Task: estimate the HSE06 result for trigonal MgHg2ZnTe4 (space group P3m1).
Answer: computed maximum gap around the Fermi energy 0.932 eV and computed occupied-unoccupied gap 0.932 eV

Experiment gives undoped BaZrO3 (cubic perovskite, Pm-3m) a band gap of 4.8 eV (powder, UV-visible spectroscopy).
Task: estimate the evGW@r2SCAN result for a Si-on-O substitution (Si(O)) in cubic BaZrO3 (8.33% Si) (remark: doubtful).
Answer: computed maximum gap around the Fermi energy 1.892 eV

Q: What does CAM-B3LYP give for the neutral O interstitial (O(i)) in triclinic Y6RuI10 (space group P-1) (34-atom cell) (remark: doubtful)?
A: The computed maximum gap around the Fermi energy is 3.164 eV.

Q: What does HSE06 give for a Te-on-At substitution (Te(At)) (site 1 of 4) in monoclinic CdAt3 (space group C2) (1 in 24) (remark: doubtful)?
A: The computed maximum gap around the Fermi energy is 1.264 eV.

Measurements on undoped AgGaS2 (I-42d) find a band gap of 2.62 eV (298 K).
Task: estimate the BEEF-vdW result for a Hg-on-Ag substitution (Hg(Ag)) in chalcopyrite AgGaS2 (1 in 8).
Answer: computed maximum gap around the Fermi energy 0.894 eV and computed occupied-unoccupied gap 0.000 eV

Q: What does HSE06 give for a neutral Te vacancy (next to 3 Cd and 3 Pb) in Pb2CdSeTe2 (space group P3m1) (24-atom cell)?
A: The computed maximum gap around the Fermi energy is 0.543 eV and the computed occupied-unoccupied gap is 0.207 eV.

Q: What does HSE06 give for a Se-on-Br substitution (Se(Br)) (site 2 of 2) in rhombohedral ScTl2InBr6 (space group R3) (1 in 18)?
A: The computed maximum gap around the Fermi energy is 1.520 eV, the computed occupied-unoccupied gap is 0.928 eV, the cell spin magnetic moment is 1 Bohr magnetons and the largest local spin magnetic moment μ_spin is 0.257 Bohr magnetons.

Task: estimate the r2SCAN+SOC result for tetragonal GaAl3Sb4 (space group I-42m).
Answer: computed maximum gap around the Fermi energy 0.927 eV and computed occupied-unoccupied gap 0.927 eV

Q: What does HSE06 give for trigonal Rb3NaRu2O8 (space group P-3m1)?
A: The computed maximum gap around the Fermi energy is 2.440 eV, the computed occupied-unoccupied gap is 2.440 eV and the largest local spin magnetic moment μ_spin is 0.934 Bohr magnetons.

Task: estimate the GGA-PBEsol result for an As-on-S substitution (As(S)) (site 3 of 3) in rhombohedral TiSn3S7Se (space group R3m) (1 in 14).
Answer: computed maximum gap around the Fermi energy 0.310 eV and computed occupied-unoccupied gap 0.000 eV

Q: What does r2SCAN+rVV10 give for orthorhombic SrPdPt2O6 (space group Cmmm)?
A: The computed maximum gap around the Fermi energy is 0.343 eV and the computed occupied-unoccupied gap is 0.343 eV.

Experimentally, undoped ZnGeAs2 (I-42d) has a band gap of 1.15 eV.
Q: What does HSE06 give for a Te-on-Zn substitution (Te(Zn)) in chalcopyrite ZnGeAs2 (space group I-42d) (1 in 8)?
A: The computed maximum gap around the Fermi energy is 0.552 eV and the computed occupied-unoccupied gap is 0.552 eV.